1. AuCu9Ga2 (P3m1), +1.6% biaxial strain in the (0001) plane, other dimensions held: PBE mean nearest-neighbor separation 2.607 angstrom, d_min(Au–first shell) 2.773 angstrom, maximum first-shell bond length around gold 2.806 angstrom
2. NiCo₃ (P2/m), uniaxial strain ∥ [001]: +1.5%, transverse dimensions constant: PBEsol N(E) within ~0.2 eV of EF 0.872 states/eV per atom, spin polarisation in the vicinity of the Fermi level -65.23 %, maximum local spin moment 1.661 μB, total energy per atom referenced to zero strain 3.153 meV atom⁻¹, tension-positive uniaxial stress 6.500 GPa
3. Bi₂Zn₄S (P4/mmm): PBEsol atomic volume 24 A^3/atom
4. TaNbSi₂ (Pmmm): PET-OMat-S (machine-learned potential) lowest q = 0 optical phonon frequency ν_opt (minus sign if imaginary) -98.47 1/cm
5. InAlSc₄N₆ (C2): r2SCAN hole effective mass (harmonic mean over directions) 0.564 mₑ
6. InB₄P₅ (Cm): PET-OMAD-S (machine-learned potential) ΘD (elastic) 680.2 K
7. fcc Ti: PBEsol atomic volume 17 A^3/atom; vs measured: Ti (P63/mmc): volume = 17.66 Å³/atom (diffraction)
8. Ti₂CS₂ (I4/mmm): rev-vdW-DF2 theoretical E_gap 0.0 eV
9. rock-salt InN (Fm-3m): r2SCAN (remark: without LO-TO splitting) maximum zone-center phonon frequency (no LO-TO splitting) 284 1/cm; vs measured: InN (F-43m): highest zone-centre phonon = 457 cm⁻¹ (film, Raman scattering)
10. SnZrS₄, sheet: PBE valence band maximum below the vacuum level 6.6 eV
11. AlYN₂ (P4/mmm), same cell size and shape as YScN₂: PBEsol arithmetic mean of the Voigt and Reuss shear moduli 111.5 GPa, Young's modulus (Voigt–Reuss–Hill average) 261.3 GPa, elastic stiffness coefficient c11 301.5 GPa, elastic stiffness coefficient c12 18.39 GPa, elastic stiffness coefficient c13 78.43 GPa, elastic stiffness coefficient c33 242.4 GPa
12. Mo₂WNbSe₈ (Imm2), (010) in-plane biaxial strain of -1.5%: PBE+D3(BJ) (remark: doubtful) N(E) within ~0.4 eV of EF 0.277 states/eV per atom